With PBE, we obtain for a sheet of ZnCl2 (-2% biaxial strain in its plane) an energy relative to the unstrained cell of 6.276 meV/atom and a mean in-plane stress, positive in tension of -1.245 N/m. Calculations on Sr2Ti2Sb2OF2 (space group #139) (on the lattice of Sr2Ti2As2OF2) with r2SCAN yield a theoretical band gap of 0.00 eV. Calculations on NbS2Cl2 (space group #12) (-2.4% uniaxial strain along [001]) with PBE+D3(BJ) (remark: doubtful) yield a hole mass (harmonic mean over directions) of 2.058 m_e. With PBEsol, we obtain for Ag8S (space group #71) a theoretical band gap of 0.00 eV. With SevenNet-l3i5 (machine-learned potential), we obtain for CoPt2Cu (space group #119) an energy of formation of -0.08 eV/atom. With PBE, we obtain for PbGe (space group #216) a density of states within about 0.2 eV of the Fermi level of 0.196 states/eV per atom and a mean Fermi velocity of 7.948 10⁵ m/s. With LDA, we obtain for HfZr2Nb2N5 (space group #107) (at 10 GPa) a density of states within about 0.2 eV of the Fermi level of 0.330 states/eV per atom. Calculations on BaPt2S3 (space group P41212) with PBE yield a theoretical smallest direct gap of 1.209 eV. Calculations on Zr3VC4 (space group #221) (-2% biaxial strain in the (110) plane) with r2SCAN yield a density of 6.561 g/cm³, a mean distance to the nearest neighbour of 2.253 Å, a shortest distance from Zr to its first shell of neighbours of 2.253 Å, a longest distance from Zr to its first shell of neighbours of 2.288 Å and a strain normal to the (110) plane of 1.077 %. Calculations on Ca2ZnN2 (space group #139) (-1.2% uniaxial strain along [110]) with PBE (remark: doubtful) yield a static permittivity of 15.9. Calculations on SrCaPI (space group Pmm2) with PBEsol yield a volume of 41.3 Å³/atom. Calculations on ZrSiC2 (space group #186) (-0.75% biaxial strain in the (0001) plane) with PBE yield a hole mass (harmonic mean over directions) of 0.699 m_e, an energy relative to the unstrained cell of 1.547 meV/atom and a mean in-plane stress, positive in tension of -2.413 GPa. Calculations on Mg4ReN4 (space group #215) (+3% biaxial strain in the (001) plane) with PBE yield a density of states within about 0.2 eV of the Fermi level of 0.442 states/eV per atom, a spin polarisation near the Fermi level of 36.40 % and a largest spin moment on one atom of 1.454 μB. With PBEsol, we obtain for CsCl-type LiAg (space group #221) (-1% uniaxial strain along [110]) (remark: without LO-TO splitting) a top optical phonon of 344 cm-1. With PBEsol+U, we obtain for Cu2InGaO4 (space group #164) (+2.4% uniaxial strain along [1-100]) a volume of 12.7 Å³/atom. With PET-MAD-S 1.6 (machine-learned potential), we obtain for TiGe (space group #216) a volume of 24.5 Å³/atom. With PBEsol, we obtain for ordered Hf0.25Ti0.75Si2 (space group #21) a volume of 14.4 Å³/atom. With AM05, we obtain for lanthanum vanadium trioxide (space group #167) (+4.5% shear strain between [11-20] and [1-100]) a density of states within about 0.2 eV of the Fermi level of 0.572 states/eV per atom, a spin polarisation near the Fermi level of 88.83 % and a largest spin moment on one atom of 1.656 μB. In the lab, unstrained LaVO3 (distorted perovskite) shows an ordered moment of 1.3 μB (for V, 4.2 K, neutron diffraction). With r2SCAN, we obtain for BaAl4 (space group #139) a volume of 23.6 Å³/atom. Calculations on a 2D sheet of InGa5Te6 (+2.4% biaxial strain in its plane) with LDA yield an ionization energy of 5.19 eV. With PBEsol, we obtain for LaYAl2O6 (space group #155) (-1.2% biaxial strain in the (0001) plane) a volume of 10.3 Å³/atom. With SevenNet-l3i5 (machine-learned potential), we obtain for Na4SrCS (space group #187) a lowest optical phonon at the zone centre (negative if imaginary) of 49.85 cm⁻¹. Calculations on NbW2TaSi5 (space group #8) with PET-OMat-S (machine-learned potential) (remark: without LO-TO splitting) yield a top optical phonon of 443 cm-1. Calculations on WMo3S8 (space group Pmm2) (+1% biaxial strain in the (010) plane) with rev-vdW-DF2 yield a volume of 18.2 Å³/atom. Calculations on Sr3Sn2O7 (space group Cmcm) with rigid-ion Morse (force field) yield a volume of 14.4 Å³/atom. In the lab, it shows a volume of 14.12 Å³/atom (diffraction). Calculations on LiMg7 (space group P-6m2) (-0.5% biaxial strain in the (0001) plane) with CHGNet 0.3.0 (machine-learned potential) yield an energy relative to the unstrained cell of 0.181 meV/atom and a mean in-plane stress, positive in tension of -0.259 GPa. With SevenNet-l3i5 (machine-learned potential), we obtain for Cs2RbCl3 (space group I4/mmm) an energy of formation of -1.99 eV/atom. With PET-OMat-S (machine-learned potential), we obtain for HfTiNbVN4 (space group #10) (remark: without LO-TO splitting) a top optical phonon of 628 cm-1. With PBEsol, we obtain for a sheet of In3Al2GaSe4Te2 (+1.5% uniaxial strain along a shortest lattice vector) a hole mass (harmonic mean over directions) of 0.293 m_e, an energy relative to the unstrained cell of 1.226 meV/atom and a uniaxial stress, positive in tension of 0.792 N/m. Calculations on CoFe (space group #8) (+1.6% uniaxial strain along [100]) with MACE-MPA-0 (machine-learned potential) yield a volume of 11.7 Å³/atom. In the lab, unstrained CoFe (Pm-3m) shows a volume of 11.66 Å³/atom (diffraction). Calculations on Ga3Al3As2Sb4 (space group Cm) with SCAN (remark: doubtful: the gap is so narrow that the bands may be crossed or inverted) yield a theoretical band gap of 0.13 eV. With LDA, we obtain for δ-vanadium mononitride a density of states within about 0.2 eV of the Fermi level of 0.800 states/eV per atom, a mean Fermi velocity of 4.611 10⁵ m/s, a shear modulus (Hill average) of 181.6 GPa, a Young's modulus (Hill average) of 467.2 GPa, an elastic constant C11 of 748.5 GPa and an elastic constant C12 of 173.7 GPa. When VN (Fm-3m) is measured, the shear modulus is 142 GPa (NaCl type) and the Young's modulus is 357 GPa (NaCl type). When VN (Fm-3m) is measured, the C11 is 533 GPa (film, line-focus acoustic microscopy) and the C12 is 135 GPa (film, line-focus acoustic microscopy).